formula & space group & system & method & remark & result & expt. \\
\hline
AlNbRu₂ & P4/mmm & - & DFT (PBE) & - & volume per atom 14.8 Å^3/atom & AlNbRu2 (Fm-3m): volume = 14.43 Å³/atom (diffraction) \\
ordered NbAs₀.₂₅P₀.₇₅ & Pmm2 & -2% biaxial strain in the (001) plane, {001} in the parent tetragonal cell & LAK & - & electronic density of states near the Fermi level (within about 0.4 eV) 0.248 states/eV per atom & - \\
ordered Zr₀.₅Ti₀.₅Si₂ & F222 & point defect Hf_Zr, 1/6 substitution & DFT (r2SCAN) & - & unit-cell parameter a 4.947 Å; cell parameter along the b axis 8.485 Å; c-axis lattice parameter 8.754 Å; mean distance between the dopant and its 10 nearest neighbours 2.751 Å; relative change in volume per atom -0.333 % & - \\
ordered In₀.₂₅Ga₀.₅Al₀.₂₅P & C2 & - & DFT (r2SCAN) & - & unit-cell parameter a 7.869 Å; cell parameter along the b axis 11.17 Å; c-axis lattice parameter 3.932 Å; calculated density 3.892 g cm⁻³; mean nearest-neighbour distance 2.384 Å; avg. distance from In to its 4 NNs 2.499 Å & - \\
InSb & P3m1 & - & DFT (PBE) & - & unit-cell parameter a 4.682 Å; c-axis lattice parameter 7.709 Å & - \\
NbS₃SeW & P3m1 & vanadium-on-niobium substitution, 1/4 substitution & PET-OMat-S (machine-learned potential) & doubtful: it includes the strain energy of another functional's geometry & substitution energy 0.30 eV & - \\
ordered TiSi₀.₅Ge₀.₅ & Pmmm & point defect Al_Ge, ε_biaxial = -1.2%, strain plane (100) in the ordered-cell basis, doping level 1/8 & SevenNet-0 (machine-learned potential) & - & substitution energy -0.61 eV & - \\
ordered In₀.₅Ga₀.₅Te & P6₃mc & sheet, 3 layers thick & r2SCAN+D3(BJ)-ATM & doubtful & ionization energy 4.89 eV & - \\
Co₂Fe₂Ni (001) surface & C2/m & slab thickness = 10.9 Å & vdW-DF-C09 & - & calculated band gap 0.00 eV & - \\
CNTi₂ & R3̄m & neutral point defect V_Ti, biaxial ε∥ = +1.5% in (0001) ({111} in cubic indices), 28 atoms/cell, μi from the pure elements & PET-OMat-S (machine-learned potential) & - & energy of formation 5.52 eV & - \\
B₂NP (112̄0) surface & R3m & slab thickness = 4.3 Å & PW91 & doubtful: it includes the strain energy of another functional's geometry & surface energy 0.94 J/m^2 & - \\
Ge5C & P-1 & neutral Ge vacancy (site 2 of 5), 24-atom cell & DFT (PBE) & - & maximum atomic displacement in the host lattice 0.258 Å & - \\
CNTaW & Pmm2 & - & DFT (PBE) & - & incompressibility 352 GPa & - \\
chalcopyrite AgInTe₂ & - & - & DFT-LDA & - & c44 21.04 GPa; ν_VRH 0.369; longitudinal sound speed in the polycrystalline material 3.427 km/s; vt (polycrystal) 1.561 km/s; elastic Debye temperature θD 164.8 K & longitudinal speed of sound = 3.159 km/s (diamond-like, ceramic, ultrasonic resonance interference), transverse speed of sound = 1.504 km/s (polycrystal, 295 K, ultrasonic pulse-echo), Debye temperature = 156 K (calorimetric, low-temperature heat capacity) \\
AlPt & P4/mmm & - & DFT (PBE) & - & unit-cell parameter a 3.223 Å; c-axis lattice parameter 2.840 Å; calculated density 12.50 g cm⁻³; mean nearest-neighbour distance 2.685 Å; minimum interatomic distance 2.685 Å & AlPt (P213): density = 12.8 g/cm³ (X-ray) \\
C₆Li & P6/mmm & - & DFT (r2SCAN) & - & electronic density of states near the Fermi level (within about 0.4 eV) 0.156 states/eV per atom & - \\
Mg2SSe & P3m1 & (11-20) surface, 6.2 Å film & DFT (PBE) & - & calculated lowest direct band-gap energy E_dir 2.954 eV & - \\
YSc2InN4 & R-3m & - & PET-OMat-S (machine-learned potential) & - & formation energy -1.33 eV atom⁻¹ & - \\
ordered InGa₀.₅Al₀.₅O₃ & R3 & neutral point defect V_O (site 1 of 2), calculated in a cell of 40 atoms & HSE06@PBE & - & calculated largest eigenvalue gap in the neighborhood of the Fermi level 2.115 eV; calculated occupied-unoccupied gap 2.115 eV & - \\
PbS₂Zn (112̄0) surface & R3m & slab thickness = 5.8 Å & DFT (r2SCAN) & - & surface energy 0.36 J/m^2 & - \\
AuPdSn₂ (112̄0) surface & P3̄m1 & slab thickness = 8.3 Å & MACE-MPA-0 (machine-learned potential) & - & surface energy 0.69 J/m^2 & - \\
Li₂Si & R3̄m & point defect In_Si, 1/8 substitution & DFT (PBEsol) & - & electronic density of states near the Fermi level (within about 0.4 eV) 0.197 states/eV per atom & - \\
MoSe₂Te₄W₂ & - & sheet & revTPSS & doubtful & CBM effective mass 0.53 m0 & - \\
Co₂Fe₃Pt (110) surface & P4/mmm & slab thickness = 7.8 Å & SevenNet-0 (machine-learned potential) & - & surface energy 1.90 J/m^2 & - \\